Crystal & Symmetry & Case & Functional & Result & expt. \\
\hline
MnCuLi₄O₄ & P2/m, monoclinic & - & PBE & a 5.413 Å; b-axis length 2.828 Å; length of lattice vector c 6.671 Å; density 3.546 g/cm^3; average nearest-neighbor distance ⟨dNN⟩ 1.943 Å; cell angle beta (conventional cell) 105.4 deg & - \\
Al₃PAsSb & P3m1, trigonal & - & LDA & a 4.053 Å; length of lattice vector c 9.971 Å; density 3.613 g/cm^3; average nearest-neighbor distance ⟨dNN⟩ 2.436 Å & - \\
W4Mo3N7 & P-6m2 & -1.2% biaxial strain in the (11-20) plane & r²SCAN & a 2.842 Å; length of lattice vector c 19.94 Å; density 13.22 g/cm^3; average nearest-neighbor distance ⟨dNN⟩ 2.152 Å; shortest center-to-vertex distance in the Mo coordination polyhedron 2.197 Å; longest Mo bond length in the first coordination shell 2.222 Å & - \\
AlInP₂ & P3m1, trigonal & (0001)-plane biaxial strain: +0.5% & PBE & a 4.061 Å; length of lattice vector c 13.28 Å; density 3.567 g/cm^3; average nearest-neighbor distance ⟨dNN⟩ 2.450 Å; shortest center-to-vertex distance in the P coordination polyhedron 2.383 Å; longest P bond length in the first coordination shell 2.586 Å & - \\
Ge2SeTe & R-3m & - & PBE & a 4.131 Å; length of lattice vector c 20.18 Å; density 5.875 g/cm^3; average nearest-neighbor distance ⟨dNN⟩ 2.889 Å & - \\
3R-GaSe & - & (0001)-plane biaxial strain: +1% & r2SCAN+D3(BJ) & a 3.791 Å; length of lattice vector c 23.92 Å; density 4.976 g/cm^3; average nearest-neighbor distance ⟨dNN⟩ 2.449 Å; shortest center-to-vertex distance in the Ga coordination polyhedron 2.430 Å; longest Ga bond length in the first coordination shell 2.468 Å & unstrained GaSe (phase not stated): density = 5040 kg/m³, or 5.04 g/cm³; unstrained GaSe (γ, R3m): a = 3.755, c = 23.92 Å \\
Ge₂SbAlS₅ & - & two-dimensional structure & PBEsol & a 3.701 Å; average nearest-neighbor distance ⟨dNN⟩ 2.574 Å; height difference Δz between the highest and lowest atoms 12.26 Å; shortest center-to-vertex distance in the S coordination polyhedron 2.374 Å; longest S bond length in the first coordination shell 2.850 Å & - \\
SnNi₂Sc₂Te & R3m, rhombohedral & - & PBEsol & a 4.281 Å; length of lattice vector c 20.96 Å; density 6.792 g/cm^3; average nearest-neighbor distance ⟨dNN⟩ 2.583 Å; shortest center-to-vertex distance in the Ni coordination polyhedron 2.536 Å; longest Ni bond length in the first coordination shell 2.682 Å & - \\
V₃YBa₂O₈ & Cmmm, orthorhombic & - & PBE+U & a 5.619 Å; b-axis length 5.659 Å; length of lattice vector c 12.00 Å & - \\
spinel Ni₃O₄ & - & - & PBEsol & a 8.009 Å; density 6.208 g/cm^3; average nearest-neighbor distance ⟨dNN⟩ 1.890 Å; shortest center-to-vertex distance in the O coordination polyhedron 1.877 Å; longest O bond length in the first coordination shell 1.923 Å & - \\
VTaO₅ & Pm, monoclinic & at a pressure of 4.5 GPa & r²SCAN & a 3.731 Å; b-axis length 3.586 Å; length of lattice vector c 6.270 Å; density 6.265 g/cm^3; average nearest-neighbor distance ⟨dNN⟩ 1.807 Å; relative volume change -4.598 % & - \\
GaBS₂ & P6̄m2, hexagonal & (0001)-plane biaxial strain: -1.2% & rev-vdW-DF2 & a 3.247 Å; length of lattice vector c 14.82 Å; density 3.550 g/cm^3; average nearest-neighbor distance ⟨dNN⟩ 2.072 Å; shortest center-to-vertex distance in the S coordination polyhedron 2.048 Å; longest S bond length in the first coordination shell 2.258 Å & - \\
ZrHfN₂ & P3̄m1, trigonal & - & r²SCAN & a 3.159 Å; length of lattice vector c 10.91 Å; density 10.48 g/cm^3; average nearest-neighbor distance ⟨dNN⟩ 2.270 Å & - \\
Zr₂LaNaO₆ & I4̄2m, tetragonal & - & PBE & a 5.735 Å; length of lattice vector c 8.389 Å; density 5.301 g/cm^3; average nearest-neighbor distance ⟨dNN⟩ 2.195 Å; shortest Zr nearest-neighbor distance 2.097 Å & - \\
Y2Ru3Ni & R-3m & +1% biaxial strain in the (11-20) plane & PBEsol & a 5.207 Å; length of lattice vector c 12.97 Å; density 8.926 g/cm^3; average nearest-neighbor distance ⟨dNN⟩ 2.732 Å; shortest center-to-vertex distance in the Ni coordination polyhedron 2.623 Å; longest Ni bond length in the first coordination shell 2.637 Å & - \\
Ni₆NbTa & Pmm2, orthorhombic & (100)-plane biaxial strain: -1.5% & PBE & a 4.302 Å; b-axis length 5.037 Å; length of lattice vector c 4.483 Å; density 10.70 g/cm^3; average nearest-neighbor distance ⟨dNN⟩ 2.498 Å; shortest center-to-vertex distance in the Ta coordination polyhedron 2.521 Å & - \\
LaNbSe4 & I41/a & -1% biaxial strain in the (001) plane & PBE & a 6.679 Å; length of lattice vector c 15.44 Å; density 5.281 g/cm^3; average nearest-neighbor distance ⟨dNN⟩ 2.533 Å; shortest center-to-vertex distance in the Nb coordination polyhedron 2.422 Å; longest Nb bond length in the first coordination shell 2.422 Å & - \\
LaAg2 & Imma & +2% biaxial strain in the (010) plane & PBEsol & a 4.888 Å; b-axis length 6.957 Å; length of lattice vector c 8.294 Å; density 8.352 g/cm^3; average nearest-neighbor distance ⟨dNN⟩ 2.940 Å; shortest center-to-vertex distance in the La coordination polyhedron 3.208 Å & - \\
L12 Sn₃La & - & - & PBEsol & a 4.732 Å; density 7.760 g/cm^3; average nearest-neighbor distance ⟨dNN⟩ 3.346 Å; shortest center-to-vertex distance in the Sn coordination polyhedron 3.346 Å; longest Sn bond length in the first coordination shell 3.346 Å & a = 4.774 Å (quoted from Gambino et al.) \\
AlAgCo & I4mm, tetragonal & - & PBEsol & a 2.886 Å; length of lattice vector c 9.646 Å; density 8.009 g/cm^3; average nearest-neighbor distance ⟨dNN⟩ 2.487 Å & - \\
TiZrS₂Se₂ & - & two-dimensional structure & PBEsol & a 3.547 Å; b-axis length 6.166 Å; average nearest-neighbor distance ⟨dNN⟩ 2.484 Å; height difference Δz between the highest and lowest atoms 3.162 Å; shortest center-to-vertex distance in the Se coordination polyhedron 2.558 Å; longest Se bond length in the first coordination shell 2.657 Å & - \\
BiAlS3 & R3c & at 1 GPa & PBEsol & a 6.597 Å; length of lattice vector c 16.41 Å; density 5.352 g/cm^3; average nearest-neighbor distance ⟨dNN⟩ 2.451 Å; shortest center-to-vertex distance in the Al coordination polyhedron 2.376 Å; longest Al bond length in the first coordination shell 2.471 Å & - \\
NbCu₂KSe₄ & Ama2, orthorhombic & - & PBE & a 7.806 Å; b-axis length 19.23 Å; length of lattice vector c 5.720 Å; density 4.447 g/cm^3; average nearest-neighbor distance ⟨dNN⟩ 2.568 Å; shortest center-to-vertex distance in the Cu coordination polyhedron 2.447 Å & a = 7.645, b = 18.791, c = 5.663 Å (diffraction, on the paper's own axes) \\
GaAlBi2 & P3m1 & -3% uniaxial strain along [0001] & PBEsol & a 4.502 Å; length of lattice vector c 7.141 Å; density 6.817 g/cm^3; average nearest-neighbor distance ⟨dNN⟩ 2.720 Å; shortest center-to-vertex distance in the Ga coordination polyhedron 2.712 Å; longest Ga bond length in the first coordination shell 2.736 Å & - \\
VAgS₂O₈ & C2/m, monoclinic & - & PBE+U & a 8.410 Å; b-axis length 5.243 Å; length of lattice vector c 7.749 Å; cell angle beta (conventional cell) 95.70 deg & - \\
Al2SeS & - & sheet & PBE & a 3.677 Å; average nearest-neighbor distance ⟨dNN⟩ 2.399 Å; height difference Δz between the highest and lowest atoms 4.823 Å; shortest center-to-vertex distance in the Al coordination polyhedron 2.355 Å; longest Al bond length in the first coordination shell 2.592 Å & - \\
SnTiS₂Se₂ & C2/m, monoclinic & +3% [010] uniaxial strain & PBE+D3(BJ) & a 13.05 Å; b-axis length 3.687 Å; length of lattice vector c 6.406 Å; density 4.811 g/cm^3; average nearest-neighbor distance ⟨dNN⟩ 2.536 Å; shortest center-to-vertex distance in the S coordination polyhedron 2.473 Å & - \\
CoFe₂Mn & Imm2, orthorhombic & - & PBE & a 2.816 Å; b-axis length 4.029 Å; length of lattice vector c 8.038 Å; density 8.214 g/cm^3; average nearest-neighbor distance ⟨dNN⟩ 2.451 Å & - \\
NbZr2O6 & Immm & at 4 GPa & PBEsol & a 3.545 Å; b-axis length 4.982 Å; length of lattice vector c 10.63 Å; density 6.567 g/cm^3; average nearest-neighbor distance ⟨dNN⟩ 2.151 Å & - \\
InScO₂Se & P2/m, monoclinic & at a pressure of 10 GPa & PBEsol & a 4.067 Å; b-axis length 3.317 Å; length of lattice vector c 5.900 Å; density 5.950 g/cm^3; average nearest-neighbor distance ⟨dNN⟩ 2.127 Å; shortest center-to-vertex distance in the Sc coordination polyhedron 1.964 Å & - \\
wurtzite BeTe & P63mc & +0.75% uniaxial strain along [11-20] & PBEsol & a 3.954 Å; length of lattice vector c 6.522 Å; density 5.113 g/cm^3; average nearest-neighbor distance ⟨dNN⟩ 2.427 Å; shortest center-to-vertex distance in the Te coordination polyhedron 2.427 Å; longest Te bond length in the first coordination shell 2.439 Å & unstrained BeTe (zincblende, F-43m): density = 5.09 g/cm³ (calculated density) \\
Ge3Si5 & Cmm2 & - & PBE & a 7.880 Å; b-axis length 7.890 Å; length of lattice vector c 5.576 Å; density 3.432 g/cm^3; average nearest-neighbor distance ⟨dNN⟩ 2.400 Å; shortest center-to-vertex distance in the Ge coordination polyhedron 2.425 Å & - \\